formula, space group, system, expt., method, remark, mean atomic volume [Å³/atom]
NbWS2Se2, "Pm, #6", +0.8% isotropic strain within the (001) plane, -, rev-vdW-DF2, -, 20.2
GaBr2I, "C2/m, #12", at 6 GPa, -, r2SCAN+D3(BJ), -, 28.4
Sn5OSe4, "C2/m, #12", at 3 GPa, -, PET-OMAD-S (machine-learned potential), -, 22.7
antifluorite lithium telluride, -, -, volume = 22.93 Å³/atom (diffraction), PBEsol, -, 22.3
In2SnI4, C2/m, -, -, WC, -, 42.6
PdNi3Au3In3, "P3m1, #156", -, -, SevenNet-l3i5 (machine-learned potential), -, 18.1
Fe3SnCd2, P4/mmm, -, -, PBEsol, -, 15.3
MoCo, "R-3m, #166", -, -, LDA, not the ground state, 12.5
BeCd4Se5, I-4, -, -, PBEsol, -, 25.3
Ca4N2Se, Cmcm, -, -, PBEsol, -, 19.3
Zn7Se5Te2, "R3m, #160", -, -, Stillinger-Weber (force field), -, 24.5
cubic CsPbCl3, Pm-3m, +2% uniaxial strain along [110], unstrained CsPbCl3 (Pm-3m): volume = 35.22 Å³/atom (diffraction), r2SCAN, -, 36.7
MoGa, "Pnma, #62", -, -, PBEsol, -, 15.0
Cd4Se3Te, Cm, +2.4% biaxial strain in the (100) plane, -, MACE-MPA-0 (machine-learned potential), -, 32.8
Zr2TiZn3, P4/mmm, -, -, HSE12s, -, 17.5
Ti12CO3N2, "Cmm2, #35", at 10 GPa, -, PBEsol, -, 11.6
Li2MgSiS4, "I-4, #82", -, -, PBEsol, -, 20.2
Fe6AlGaSi4, P6/mmm, -, -, r2SCAN, -, 13.4
Sc4AsTeSeS, "Imma, #74", "Imma ordering, 50% unlike pairs", -, MACE-MPA-0 (machine-learned potential), -, 21.1
ordered Mg0.5Hg0.25Cd0.25Se, "P3, #143", -, -, r2SCAN, -, 27.7
TiAlMo12, "P2/m, #10", at 12 GPa, -, EAM (force field), -, 15.1
CdI2-type SiS2, P-3m1, -, SiS2 (I-42d): volume = 21.34 Å³/atom (diffraction), r2SCAN+D3(BJ), -, 18.1
RuIr6Ni, "P4/mmm, #123", -, -, r2SCAN, -, 13.7
ordered Sn0.75Ge0.25Te, "P2/c, #13", +1.5% strain applied along the [001] axis, -, r2SCAN, -, 31.6